When a 2D sheet of InGaO2 (#156) (4 layers) is calculated with LDA (remark: doubtful), the work function Φ is 4.74 eV.
We ran vdW-DF on a SrCu2Sb2(100) slab (#129) (9.2 Å film) and found that its work function Φ is 3.97 eV.
When a Ti5C2N3(100) slab (#12) (13.1 Å film) is calculated with PBE, the work function Φ is 4.17 eV.
When a 2D sheet of 1T-titanium diselenide (#164) (2 layers) is calculated with r²SCAN, the work function Φ is 5.45 eV.
We ran vdW-DF2 on a 2D sheet of tantalum disulfide (#166) (1 layer) and found that its work function Φ is 5.21 eV. Experiment gives TaS2 (P63/mmc) a work function of 5.6 eV.
We ran LDA on a FeCoB(110) slab (#69) (3.5 Å film) and found that its work function Φ is 4.59 eV.
We ran PBE on a MnP-type nickel germanide(010) slab (3.5 Å film) and found that its work function Φ is 4.83 eV.
We ran WC on a TaAl(11-20) slab (#187) (8.8 Å film) and found that its work function Φ is 3.96 eV.
We ran PBE on the (001) surface of rock-salt ZrN (Fm-3m) (6.8 Å film) and found that its work function Φ is 2.28 eV. In experiments on ZrN (Fm-3m), the work function is 3.9 eV.
We ran PBEsol+D3 on a rocksalt gallium nitride(001) slab (#225) (6.3 Å film) and found that its work function Φ is 4.75 eV. Experimentally, GaN (P63mc) has a work function of 4.1 eV.
When a (010) film of MgIn2 (about 9 Å thick ({001} on the underlying tetragonal axes), with Ga for the outermost In) is calculated with PBEsol, the work function Φ is 3.90 eV.
When a sheet of MoTe2 (P21/m) (2 layers) is calculated with PBE+D3(BJ), the work function Φ is 4.44 eV. As measured, MoTe2 (1T' (monoclinic), P21/m) has a work function of 4.5 eV (film, UPS).
We ran PBEsol on the (010) surface of NiCu5 (C2/m) (15.1 Å film) and found that its work function Φ is 4.51 eV.
We ran PBEsol on a sheet of FeI2 (P-3m1) (2 layers) and found that its work function Φ is 4.81 eV.
We ran SCAN on a rocksalt hafnium carbide(001) slab (#225) (11.5 Å film) and found that its work function Φ is 4.24 eV. In the lab, HfC (Fm-3m) shows a work function of 3.47 eV (298 K).
When a fluorite-type cobalt disilicide(111) slab (9.3 Å film) is calculated with PBE, the work function Φ is 5.18 eV. Measurements on CoSi2 (Fm-3m) find a work function of 4.62 eV (polycrystal).
We ran PBE on a SrAg2(110) slab (#74) (6.0 Å film) and found that its work function Φ is 2.70 eV.
When a 2D sheet of ReMoS2Se2 (#12) (1 layer) is calculated with optB86b-vdW (remark: doubtful), the work function Φ is 4.25 eV.
We ran PBEsol on a WMoSi4(010) slab (#65) (3.9 Å film) and found that its work function Φ is 4.48 eV.
When a Ni2Cu5(100) slab (#12) (12.3 Å film) is calculated with PBEsol, the work function Φ is 4.70 eV.
We ran PBE on the (110) surface of YCu (Pm-3m) (12.1 Å film) and found that its work function Φ is 3.25 eV.
We ran PBEsol on a BaPSe3(010) slab (#14) (16.3 Å film) and found that its work function Φ is 4.36 eV.
We ran LDA on a PtNiSi2(110) slab (#99) (9.2 Å film) and found that its work function Φ is 5.09 eV.
We ran LDA on an alpha-silver gallium oxide(10-10) slab (5.2 Å film) (remark: doubtful) and found that its work function Φ is 5.69 eV.
When a MnP-type chromium phosphide(001) slab (5.9 Å film) is calculated with LDA (remark: doubtful), the work function Φ is 5.02 eV.
When a Si4CGe3(010) slab (#8) (5.5 Å film) is calculated with PBEsol, the work function Φ is 5.09 eV.
We ran PBEsol on a (110) thin film of HfCd (about 9 Å thick ({100} on the underlying cubic axes), with Li for the outermost Cd) and found that its work function Φ is 3.49 eV.
We ran PBEsol on a NiCu(100) slab (#12) (6.2 Å film) and found that its work function Φ is 4.63 eV.
We ran rev-vdW-DF2 on a pyrite-type platinum dibismuthide(001) slab (#205) (10.1 Å film) and found that its work function Φ is 4.24 eV.
When a RuNiSnSi(100) slab (#31) (7.4 Å film) is calculated with r²SCAN, the work function Φ is 4.56 eV.
We ran PBE on a RhCuAl4(100) slab (#97) (6.0 Å film) and found that its work function Φ is 4.30 eV.
When a Bi dopant on a Se site (Bi_Se) (6-fold site) in a sheet of LiSbSe2 (1 in 16) is calculated with PBEsol (remark: doubtful), the work function Φ is 4.58 eV.